Calculated properties

KScHfTiO6 [F-43m, #216] | MACE-MPA-0 (machine-learned potential) | volume: 12.6 Å³ per atom
Hg2Cd4S3Se3 [P3m1, #156], biaxially strained by +1.6% in the (0001) plane | PET-MAD-S 1.6 (machine-learned potential) | volume: 27.8 Å³ per atom
Ca3MnBi2O9 [P-3m1, #164] | PBEsol | volume: 13.7 Å³ per atom
Ca2MgAg4In3 [P-4m2, #115] | PBEsol | volume: 23.0 Å³ per atom
CV2 [P-3m1, #164], +1.2% uniaxial strain parallel to [0001] | PBEsol | volume: 10.7 Å³ per atom [experimental value: unstrained CV2 (Pbcn): volume = 10.99 Å³/atom (diffraction)]
C14H10Br4FeS9 [P-1], at 2 GPa | rVV10 | volume: 14.2 Å³ per atom [experimental value: C14H10Br4FeS9 (P-1) at ambient pressure: volume = 16.32 Å³/atom (296 K, diffraction)]
MnCo2InN [P4/mmm, #123] | r2SCAN (remark: doubtful) | volume: 11.8 Å³ per atom
In5Au2SnSb [Imm2] | OFR2 | volume: 25.8 Å³ per atom
SC16 GaAs [Pa-3, #205], -1.5% uniaxial strain parallel to [111] | PET-MAD-S 1.6 (machine-learned potential) | volume: 20.9 Å³ per atom [experimental value: unstrained GaAs (F-43m): volume = 22.59 Å³/atom (diffraction)]
Ni6CuGe [P-6m2] | MACE-MPA-0 (machine-learned potential) | volume: 11.2 Å³ per atom
Nb6CuAsP [P-6, #174], biaxially strained by +1.2% in the (0001) plane | r2SCAN+SOC | volume: 16.7 Å³ per atom
Hf3RhCo2Al3 [P-62m] | r2SCAN-L | volume: 15.8 Å³ per atom
Cd2Zn6SeSTe6 [Cm, #8] | PBEsol | volume: 27.5 Å³ per atom
HfO [P-62m] | SevenNet-l3i5 (machine-learned potential) | volume: 11.6 Å³ per atom
ZnWN2 [P63mc], at 20 GPa | r2SCAN | volume: 10.0 Å³ per atom
B3 TiN | r2SCAN | volume: 12.0 Å³ per atom [experimental value: TiN (Fm-3m): volume = 9.49 Å³/atom (diffraction)]
MnAg9Au2 [P4/mmm] | revTPSS | volume: 16.6 Å³ per atom
HgCd6Te7 [I-4m2, #119] | r2SCAN | volume: 35.4 Å³ per atom
C7H9NO6S [P-1] | rVV10 | volume: 9.4 Å³ per atom [experimental value: volume = 9.66 Å³/atom (293 K, diffraction)]
ordered AgCl0.5I0.5 [P3m1, #156], +0.5% uniaxial strain parallel to [11-20] | r2SCAN | volume: 31.0 Å³ per atom
Fe6PdPt3Ni4 [P1] | EAM (force field) | volume: 11.9 Å³ per atom
rock-salt YSe | r2SCAN | volume: 23.9 Å³ per atom [experimental value: volume = 23.19 Å³/atom (diffraction)]
Rb2CsNbO4 [Aem2] | MACE-MPA-0 (machine-learned potential) | volume: 26.0 Å³ per atom
Zr2NiS4 [Cm, #8], -4.5% uniaxial strain parallel to [010] | SevenNet-0 (machine-learned potential) | volume: 19.2 Å³ per atom